Simulation summary

[HSE06] AlGa3As2Sb2 [P3m1, no. 156], -1% biaxial strain in the (11-20) plane: calculated lowest direct bandgap = 0.183 eV
[LC-ωPBE] CoAs2 [P2_1/c, no. 14], +1% uniaxial strain along [010]: calculated lowest direct bandgap = 3.865 eV [experiment: unstrained CoAs2 (P21/c): band gap 0.35 eV (thermal gap, approximate)]
[LDA] InCuCd2S4 [I-42m, no. 121]: calculated lowest direct bandgap = 0.171 eV
[DD-r2SCANH] GeS2 [I-42d, no. 122], at 6 GPa: calculated lowest direct bandgap = 3.532 eV
[HSE06] ZnBeSe2 [Pmc2_1, no. 26]: calculated lowest direct bandgap = 3.415 eV
[B3LYP] BiScO4 [Cmmm, no. 65]: calculated lowest direct bandgap = 1.987 eV
[optB88-vdW] MgCd4S5 [R3m], -2.4% biaxial strain in the (11-20) plane: calculated lowest direct bandgap = 1.226 eV
[HSE06] LiO [P4_2/mnm, no. 136], -1% biaxial strain in the (001) plane: calculated lowest direct bandgap = 5.916 eV [experiment: unstrained LiO (P63/mmc): optical gap 3.0 eV (powder, 295 K, UV/Vis diffuse reflectance)]
[MGGAC] Li2ThSnSe4 [P2/m]: calculated lowest direct bandgap = 1.300 eV
[LDA] Zn2CdMgSe4 [I-42m, no. 121]: calculated lowest direct bandgap = 1.135 eV
[RS-DDH] LaKO2 [P6_3/mmc, no. 194]: calculated lowest direct bandgap = 6.320 eV
[HSE06] Sr2SiF8 [C2/m, no. 12], +3% uniaxial strain along [001]: calculated lowest direct bandgap = 8.794 eV, strain-induced change in total energy = 4.086 meV atom⁻¹, stress along the uniaxial loading direction (positive for tension) = 2.947 GPa
[HSE06] ZnTe [F-43m], -1.6% uniaxial strain along [111]: calculated lowest direct bandgap = 2.199 eV [experiment: unstrained ZnTe (sphalerite, F-43m): band gap 2.25 eV (at Γ)]
[mBJ] polar orthorhombic HfO2 [Pca2_1, no. 29]: calculated lowest direct bandgap = 6.209 eV [experiment: HfO2 (monoclinic, P21/c): smallest direct gap 5.61 eV (powder, 300 K, diffuse reflectance)]
[HSE06] PbSnSSe [R3m], at 0.5 GPa: calculated lowest direct bandgap = 0.313 eV
[GW (G₀W₀@HSE06)] PbPdF6 [R-3, no. 148], +2% biaxial strain in the (0001) plane, other dimensions held: calculated lowest direct bandgap = 5.622 eV
[HSE06] CdSe [R3m, no. 160], -3% uniaxial strain along [1-100]: calculated lowest direct bandgap = 1.441 eV, strain-induced change in total energy = 3.688 meV atom⁻¹, stress along the uniaxial loading direction (positive for tension) = -1.317 GPa [experiment: unstrained CdSe (P63mc): band gap 1.8 eV (295 K)]
[DSH] ZrHfS3Se [Pm, no. 6]: calculated lowest direct bandgap = 1.898 eV
[HSE06] Be7CdS5Se3 [P3m1, no. 156]: calculated lowest direct bandgap = 2.950 eV
[vdW-DF3-opt1] 2H-WS2 [P63/mmc], -1% biaxial strain in the (0001) plane: calculated lowest direct bandgap = 1.949 eV [experiment: unstrained WS2 (P63/mmc): smallest direct gap 1.98 eV (300 K, A exciton transition energy, exciton binding not added)]
[TASK] AlGa2N3 [I-4m2, no. 119], -0.8% uniaxial strain along [110]: calculated lowest direct bandgap = 3.588 eV [experiment: AlGa2N3 (alloy, P63mc): band gap 4.09 eV (film, photoluminescence peak)]
[HSE06] In2ScYN4 [P4mm, no. 99], +1% biaxial strain in the (001) plane: calculated lowest direct bandgap = 1.740 eV, strain-induced change in total energy = 2.287 meV atom⁻¹, mean in-plane stress σ∥ (positive = tensile) = 2.812 GPa
[LAK] Ge2BiGaTe5 [Cm, no. 8], on the lattice of Ge2BiSbTe5: calculated lowest direct bandgap = 0.629 eV
[PBE0] ThCs2Br5I [I4mm, no. 107], -1.6% uniaxial strain along [100]: calculated lowest direct bandgap = 5.587 eV, strain-induced change in total energy = 0.373 meV atom⁻¹, stress along the uniaxial loading direction (positive for tension) = -0.176 GPa